[an estimate of Ce³⁺'s light (PBEsol ΔSCF and a learned potential's force constants)] NaLaSiO4 [No. 62]: estimated ΔE_Stokes(Ce³⁺) = 0.34 eV, predicted full width at half maximum of each of the two Ce³⁺ emission sub-bands at 300 K = 247 meV
[r2SCAN+rVV10] LiScHf3Te4Se4 [P3m1], interstitial Cu (remark: in a cell of 13 atoms): change in cell volume induced by one extra copper atom = 7.5 Å3